Sc3RuCo2Sn3 (space group P-62m), In replacing Sn, 1 of 9 replaced by PET-OMat-S (machine-learned potential) -> energy of substitution 0.62 eV
ScNi2Sb(10-10) (space group P63/mmc), film 3.6 angstroms in thickness by hybrid DFT (HSE06) (remark: doubtful: it includes the strain energy of another functional's geometry) -> surface energy 1.90 J m⁻²
PtFeO2, (11-20) thin film, roughly 8 angstroms thick, using the ordered phase's crystallographic axes, outermost iron atoms replaced by nickel by hybrid DFT (HSE06) (remark: doubtful: the cells may be in different spin or electronic states, so their differences needn't come from the stated change) -> mean density of states in a window of roughly ±0.2 eV centred on E_F 0.101 states/eV per atom, spin polarisation of the electronic states near the Fermi level 48.05 %
InAl2As3 (space group Cc) by HSE03 -> calculated direct band gap 1.826 eV, harmonic mean of the directional hole effective masses 0.212 m0
Zr3GeSi (space group C2/m) by r2SCAN+SOC -> mean density of states in a window of roughly ±0.4 eV centred on E_F 0.682 states/eV per atom
RuSn2 (space group I4/mcm) by DFT (r2SCAN) -> V/N 19.6 Å³ per atom; vs observed: volume = 19.37 Å³/atom (diffraction)
Cd2Zn2SSe3 (space group Amm2), neutral missing Cd atom, 32 atoms/cell by RS-DDH (remark: doubtful: the moment doesn't fit the electron count, so bands are partly filled on this k-mesh) -> calculated widest gap in the density of states around E_F 1.327 eV, calculated HOMO-LUMO energy gap ΔE_HL 0.000 eV, net spin magnetization integrated over the cell 1.25 μ_B, maximum local spin moment 0.255 μ_B
MnFe2Ni (space group P3m1), neutral antisite Ni on the Fe sublattice (next to 9 Fe and 3 Mn), 36 atoms/cell by DFT (r2SCAN) -> net spin magnetization integrated over the cell 88.94 μ_B, maximum local spin moment 3.655 μ_B
ZnSnPSb (space group Cc) by DFT-PBEsol -> elastic Debye temperature θ_D 270.5 K
RhZn2Ga(0001) (space group P63/mmc), film 11.9 angstroms in thickness by GAM (remark: doubtful) -> work function φ 3.99 eV
Na2MgC2O6 (space group R-3) by DFT (r2SCAN) -> a-axis lattice constant 4.924 Å, lattice parameter c 16.17 Å; vs observed: a = 4.939, c = 16.382 Å (single crystal, synchrotron single-crystal XRD)
MAX-phase Ti2GaC(11-20), film 6.1 angstroms in thickness by DFT (r2SCAN) -> work function φ 3.14 eV